crystal	space group	case	measured	method	result
Mg4S2SeTe	P3m1, trigonal	-1% biaxial strain in the (0001) plane	-	PBEsol	lattice parameter along the a axis 4.164 angstrom; unit cell dimension c 13.64 angstrom; density 2.984 g cm⁻³; nearest-neighbor distance averaged over all atoms 2.510 angstrom; shortest center-to-vertex distance in the Mg coordination polyhedron 2.441 angstrom; maximum distance from Mg to its first-shell neighbors 2.791 angstrom
La2MoO6	I-42m, tetragonal	-	a = 4.089, c = 15.99 Å (diffraction)	r2SCAN	lattice parameter along the a axis 4.284 angstrom; unit cell dimension c 16.21 angstrom; density 5.245 g cm⁻³; nearest-neighbor distance averaged over all atoms 2.060 angstrom; shortest center-to-vertex distance in the O coordination polyhedron 1.768 angstrom; maximum distance from O to its first-shell neighbors 2.425 angstrom